Calculated properties

| compound | space group | case | functional | remark | result | lab value |
|---|---|---|---|---|---|---|
| W3V | Cmmm | +1.6% biaxial strain in the (010) plane | GGA-PBEsol | without LO-TO splitting | highest-frequency Γ mode without LO–TO splitting 259 cm-1 | - |
| BaAgAs | P63/mmc | - | r²SCAN | - | volume 28.0 Å3/atom | volume = 27.32 Å³/atom (diffraction) |
| Al3In2NSb4 | R3m | - | PET-MAD-S 1.6 (machine-learned potential) | - | enthalpy of formation -0.04 eV/atom | - |
| Nb3CN2 | P-3m1 | -1.2% biaxial strain in the (0001) plane | PET-MAD-S 1.6 (machine-learned potential) | - | ΔE vs. the undeformed cell 2.492 meV per atom; mean biaxial stress (tension positive) -2.897 GPa | - |
| Hf2BiKO6 | I-42m | - | MACE-MPA-0 (machine-learned potential) | - | volume 13.8 Å3/atom | - |
| NiLu2Si3 | Pnnm | - | GGA-PBE | - | unit-cell edge length a 10.27 Å; lattice constant b 10.29 Å; c lattice constant 3.932 Å | - |
| γ-Si3N4 | Fd-3m | - | r²SCAN | - | enthalpy of formation -1.12 eV/atom | formation enthalpy = -776 kJ/mol (powder, oxide melt drop solution calorimetry) |
| Ge4NF4Cl | - | freestanding sheet | GGA-PBEsol | doubtful | ionization potential 5.30 eV | - |
| rhombohedral perovskite AlLaO3 | - | +2% biaxial strain in the (0001) plane, other dimensions held | r²SCAN0 | - | computed direct gap Eg,dir 6.759 eV | unstrained AlLaO3 (perovskite, R-3c): band gap = 5.6 eV |
| NiCdCa2O6 | P4/mmm | - | PET-OMat-S (machine-learned potential) | - | volume 12.9 Å3/atom | - |
| ordered InSe0.5S0.5 | - | freestanding sheet, +1% biaxial strain in its plane | LAK | doubtful | ionization potential 6.54 eV | - |
| ordered In0.5Ga0.5P | P-4m2 | on the lattice of InAlP2 | r²SCAN | - | directional harmonic mean hole mass ⟨1/mh*⟩⁻¹ 0.210 m₀ | - |
| Al2BiLaO6 | P4/mmm | - | GGA-PBE | - | electron effective mass m* 0.42 m₀ | - |
| Mo2Se3S | - | sheet | HSE06@PBE | - | computed band gap 1.96 eV | - |
| WTiLi2O6 | P4/m | - | GGA-PBEsol | - | density 5.397 g/cc; mean nearest-neighbor separation 1.984 Å; unit-cell edge length a 5.250 Å; c lattice constant 3.813 Å; mean bond length between the Ti site and its 6 nearest neighbours 1.947 Å | - |
| W2Se3S | - | sheet | GGA-PBEsol | doubtful | E_vac − E_CBM 3.55 eV | - |